DFT results

* Zr₃V₂CN₄ [P3m1]: PET-OMat-S (machine-learned potential) (remark: without LO-TO splitting) highest-frequency Γ mode without LO–TO splitting 648 cm-1
* Au2InSn [Pm]: MACE-MPA-0 (machine-learned potential) (remark: without LO-TO splitting) highest-frequency Γ mode without LO–TO splitting 119 cm-1
* Al₂PAsO₈ [Cmmm], +2.4% [001]/[100] shear strain: r2SCAN (remark: without LO-TO splitting) highest-frequency Γ mode without LO–TO splitting 896 cm-1
* Ti₂AlN [P6₃/mmc], (0001) biaxial strain, ε∥ = +1%, ε⊥ = 0: CHGNet 0.3.0 (machine-learned potential) (remark: without LO-TO splitting) highest-frequency Γ mode without LO–TO splitting 398 cm-1
* ScZrV₂Sb₂ [I4mm]: PET-OMAD-S (machine-learned potential) (remark: without LO-TO splitting) highest-frequency Γ mode without LO–TO splitting 276 cm-1
* PbSnSeS [Pmm2], +1% biaxial strain in the (100) plane: r2SCAN (remark: without LO-TO splitting) highest-frequency Γ mode without LO–TO splitting 208 cm-1
* D022 NbNi₃, +1% [110] uniaxial strain: SG4 (remark: without LO-TO splitting) highest-frequency Γ mode without LO–TO splitting 251 cm-1
* B5N2PAs2 [Cm]: r2SCAN (remark: without LO-TO splitting) highest-frequency Γ mode without LO–TO splitting 919 cm-1
* YNiAg [Cmcm]: PBEsol (remark: without LO-TO splitting) highest-frequency Γ mode without LO–TO splitting 194 cm-1
* Pd₂Au₂Zn [I4/mmm]: HISS (remark: without LO-TO splitting) highest-frequency Γ mode without LO–TO splitting 214 cm-1
* Ag₃NbS₂TeSe [Cm], -2% isotropic strain within the (001) plane: PBEsol (remark: without LO-TO splitting) highest-frequency Γ mode without LO–TO splitting 386 cm-1
* AuPd₅As [P4/mmm]: PBEsol (remark: without LO-TO splitting) highest-frequency Γ mode without LO–TO splitting 243 cm-1
* galena (PbS) [Fm-3m]: r2SCAN (remark: without LO-TO splitting) highest-frequency Γ mode without LO–TO splitting 41 cm-1; vs experiment: highest zone-centre phonon = 65 cm⁻¹ (at 300 K)
* RuPdSi₂ [P4/mmm]: PBEsol (remark: without LO-TO splitting) highest-frequency Γ mode without LO–TO splitting 406 cm-1
* AlBN₂ [P-4m2]: r2SCAN (remark: without LO-TO splitting) highest-frequency Γ mode without LO–TO splitting 1087 cm-1
* Rb₂LaScS₄ [P-3m1]: PBEsol (remark: without LO-TO splitting) highest-frequency Γ mode without LO–TO splitting 308 cm-1
* wurtzite BeS, pressurized to 1.5 GPa: PBEsol (remark: without LO-TO splitting) highest-frequency Γ mode without LO–TO splitting 622 cm-1
* Cd₃In₂GaP₃Se₃ [Cm], pressurized to 2 GPa: PBEsol (remark: without LO-TO splitting) highest-frequency Γ mode without LO–TO splitting 361 cm-1
* SrCaLi₂P₂ [P-3m1]: PBEsol (remark: without LO-TO splitting) highest-frequency Γ mode without LO–TO splitting 442 cm-1
* Zn₃MoO₆ [R-3]: HSE06 (remark: without LO-TO splitting) highest-frequency Γ mode without LO–TO splitting 845 cm-1
* zinc-blende CuO, under uniaxial strain of +2.4% in the [110] direction, other dimensions fixed: r2SCAN (remark: without LO-TO splitting) highest-frequency Γ mode without LO–TO splitting 305 cm-1; vs experiment: unstrained CuO (monoclinic (tenorite), C2/c): highest zone-centre phonon = 625 cm⁻¹ (powder, 300 K, Raman spectroscopy)
* Na₂TiTeO₆ [Fm-3m]: PBEsol (remark: without LO-TO splitting) highest-frequency Γ mode without LO–TO splitting 887 cm-1
* Ga₃AlP₂As₂ [Pmm2], pressurized to 0.5 GPa: PBEsol (remark: without LO-TO splitting) highest-frequency Γ mode without LO–TO splitting 422 cm-1
* GaN [P4₂/mnm]: r2SCAN (remark: without LO-TO splitting) highest-frequency Γ mode without LO–TO splitting 752 cm-1; vs experiment: GaN (F-43m): highest zone-centre phonon = 552 cm⁻¹